According to r²SCAN, Rb2GaTa3O10 in No. 8 has a ρ_calc of 6.43 g cm⁻³ and a cohesive energy of 6.30 eV atom⁻¹.

According to r2SCAN+rVV10, K2ZnNi3Se4 in C2 has a maximum atomic magnetic moment μ_max of 1.04 Bohr magnetons, a J_s of 0.00 T and an energy advantage of parallel spin alignment over the best alternative arrangement of -32 meV per magnetic atom.

According to r2SCAN+D4, Se8IBr in P1 has a volume per atom of 30.0 Å3/atom.

At the HSEsol level, SrMgZnN2 in No. 156 shows a total magnetic moment per atom of 0.00 μ_B/atom.

According to r2SCAN+rVV10, LiC3I in No. 143 has a ρ_calc of 3.31 g cm⁻³, an energy above the convex hull of competing phases of 39 meV atom⁻¹ and a cohesive energy of 5.75 eV atom⁻¹.

At the r2SCAN+rVV10 level, NiCr2S2Cl4 in No. 12 shows a volume per atom of 19.9 Å3/atom.

According to HSE, CsAuCl2 in No. 140 has a computed minimum direct energy gap of 4.96 eV.

According to r2SCANh, MnTcBr6 in No. 162 has a volume per atom of 31.8 Å3/atom.

At the r2SCAN+D3 level, ordered Zr0.5Ti0.5Se2 in No. 10 shows a ρ_calc of 5.32 g cm⁻³ and an energy above the convex hull of competing phases of 20 meV atom⁻¹.

According to r²SCAN, NaGaS2 in I-42d has a ρ_calc of 2.86 g cm⁻³, an energy above the convex hull of competing phases of -32 meV atom⁻¹ and a cohesive energy of 3.59 eV atom⁻¹.

At the GGA-PBEsol level, Na3GdMn2O6 in No. 2 shows a maximum atomic magnetic moment μ_max of 6.73 Bohr magnetons and a J_s of 0.00 T.

Measurements on VPd2 (Immm) find a volume of 14.18 Å³/atom (diffraction). According to GGA-PBE, VPd2 in Immm has a volume per atom of 14.5 Å3/atom.

At the r²SCAN level, CaPt3Ge2 in No. 74 shows a volume per atom of 18.1 Å3/atom.

According to r²SCAN, HgRu2O6 in No. 162 has a maximum atomic magnetic moment μ_max of 1.39 Bohr magnetons, a J_s of 0.00 T and an energy advantage of parallel spin alignment over the best alternative arrangement of -111 meV per magnetic atom.

According to r2SCAN+D4, C3H6PN in No. 11 has a ρ_calc of 1.10 g cm⁻³ and an energy above the convex hull of competing phases of 220 meV atom⁻¹.

When Na3BO3 (P21/c) is measured, the volume is 12.18 Å³/atom (diffraction). According to r²SCAN, Na3BO3 in Cmc21 has a volume per atom of 11.9 Å3/atom.

At the r²SCAN level, Hf3Zr3N in No. 146 shows a computed band gap E_g of 0.00 eV.

According to r²SCAN, VCrMnAl in No. 216 has a ΔE_f of -0.28 eV atom⁻¹.

At the r²SCAN level, K2Nb2F11 in No. 139 shows a volume per atom of 17.8 Å3/atom.

At the r2SCAN, harmonic level, TmAgTe2 in R-3m (element: Ag) shows a min ω_opt(Γ) (r2SCAN, < 0 if imaginary) of 39 cm⁻¹, a frequency of the top phonon branch at Γ at the r2SCAN level, ignoring LO-TO splitting of 135 cm⁻¹, a r2SCAN frequency of the softest cell-doubling mode (imaginary shown as negative) of -20 cm⁻¹, a max. imag. phonon freq. (r2SCAN, listed as negative, 0 if none) of -20 cm⁻¹ and a maximum phonon frequency (r2SCAN) of 158 cm⁻¹.

At the r²SCAN level, Tl2CdSnSe4 in No. 121 (temperature: 300, doping: 20) shows an electron conductivity effective mass m*_c (n = 10²⁰ cm⁻³, T = 300 K) of 0.57 mₑ, an n-type N_v*K* at room temperature and a carrier density of 10²⁰ cm⁻³ of 1.1, a maximum n-type power factor along the best axis at room temperature (τ = 10 fs) of 4.7 μW/(cm K²), an inertial (conductivity) effective mass at room temperature with 10²⁰ holes/cm³ of 0.55 mₑ, a complexity factor (p-type, 10²⁰ carriers/cm³, 300 K) of 1.1 and a (S²σ)_max for hole doping along the highest-PF axis (CRTA, τ = 10 fs, T = 300 K) of 4.8 μW/(cm K²).

According to GGA-PBE, K3NaBe2F8 in No. 164 has a computed minimum direct energy gap of 6.79 eV.

According to HSE, K3NCl6 in C2/m has a computed minimum direct energy gap of 3.80 eV.

At the r²SCAN level, Sr2Ni3Ge2 in No. 166 shows a ρ_calc of 5.57 g cm⁻³, an energy above the convex hull of competing phases of 313 meV atom⁻¹, a cohesive energy of 3.78 eV atom⁻¹ and a Fermi-level density of states of 0.69 per eV per atom.

According to r2SCAN+rVV10, PdGa2S4 in No. 74 has a total magnetic moment per atom of 0.00 μ_B/atom.

According to HSE06 with spin-orbit coupling, PbCdS2 in No. 166 has a computed band gap E_g of 1.35 eV.

At the r²SCAN level, Zr2Ni2Sn in No. 127 (treated as non-magnetic) shows a ρ_calc of 8.14 g cm⁻³, a cohesive energy of 5.38 eV atom⁻¹ and a Fermi-level density of states of 0.46 per eV per atom.

According to GGA-PBEsol, Cs2TiS3 in No. 63 has a total magnetic moment per atom of 0.00 μ_B/atom.

At the HSE level, Cs2NiFeO4 in No. 82 shows a HSE06 band gap of 3.00 eV.

At the r²SCAN level, LiTi2C in No. 194 shows a total magnetic moment per atom of 0.00 μ_B/atom.

When CaCl2 (Pnnm) is measured, the cohesive energy is 4.23 eV per atom. When CaCl2 (hydrophilite, Pnnm) is measured, the density is 2.22 g/cm³ (synthetic). According to r2SCAN+rVV10, CaCl2 in No. 137 has a ρ_calc of 2.49 g cm⁻³, an energy above the convex hull of competing phases of 41 meV atom⁻¹ and a cohesive energy of 4.38 eV atom⁻¹.

At the r2SCAN+rVV10 level, 3R-Fe2Ga2S5 shows a volume per atom of 19.0 Å3/atom.